DFT results

Q: What does MACE-MPA-0 (machine-learned potential) give for ordered PbSe$_{0.25}$S$_{0.75}$ in Pm$\bar{3}$m?
A: The average volume per atom is 28 Å³/atom.

Q: What does AM05 give for rock-salt ZrN ([001] axis strained uniaxially by +2.25%)?
A: The average volume per atom is 12 Å³/atom.
Experimentally, unstrained ZrN (Fm-3m) has a volume of 11.99 Å³/atom (diffraction).